First-principles data

Calculations on MnPb4 (space group #69) with DFT (PBEsol) (remark: not the ground state) yield a volume per atom of 28.0 A^3/atom.

Calculations on WGe2 (space group I4/mmm) (-1.2% biaxial strain in the (110) plane) with HSE12s yield a volume per atom of 14.6 A^3/atom.

With r2SCAN meta-GGA, we obtain for TaSbO5 (space group #26) a volume per atom of 13.7 A^3/atom.

With SevenNet-l3i5 (machine-learned potential), we obtain for Al5N3O3 (space group #25) a volume per atom of 11.6 A^3/atom.

With MACE-MPA-0 (machine-learned potential), we obtain for Ca3GdNP2 (space group #71) a volume per atom of 22.7 A^3/atom.

With SevenNet-0 (machine-learned potential), we obtain for B7NP6 (space group #119) (biaxial ε∥ = +3%, (001) plane) a volume per atom of 11.1 A^3/atom.

Calculations on V2CS (space group #194) with r2SCAN meta-GGA yield a volume per atom of 11.2 A^3/atom.

With PET-OMAD-S (machine-learned potential), we obtain for MgAgCl3 (space group #148) a volume per atom of 21.6 A^3/atom.

Calculations on Ba3SiI2 (space group #71) with PET-MAD-S 1.6 (machine-learned potential) yield a volume per atom of 43.9 A^3/atom. In experiments on Ba3SiI2 (Fddd), the volume is 43.50 Å³/atom (diffraction).

With DFT (PBEsol), we obtain for ZnCdTeSe (space group #123) a volume per atom of 22.6 A^3/atom.

Calculations on RbNiO6I (space group #149) (at 4.5 gigapascals) with r2SCAN meta-GGA yield a volume per atom of 14.2 A^3/atom.

Calculations on VIrCoNi (space group #47) with DFT (PBEsol) yield a volume per atom of 11.7 A^3/atom.

With PET-OMat-S (machine-learned potential), we obtain for ε-Ag3Sn (space group Pmmn) (-2% biaxial strain in the (100) plane) a volume per atom of 19.2 A^3/atom. In experiments on unstrained Ag3Sn (Pmmn), the volume is 18.49 Å³/atom (diffraction).

With HSE06 hybrid DFT, we obtain for Y4Au4SiGe3 (space group #8) (biaxial ε∥ = +2.4%, (010) plane) a volume per atom of 21.2 A^3/atom.

With DFT (PBEsol), we obtain for Hg5Mg2Se7 (space group #166) a volume per atom of 22.3 A^3/atom.

Calculations on Fe3Ru5 (space group #10) with MACE-MPA-0 (machine-learned potential) yield a volume per atom of 13.0 A^3/atom.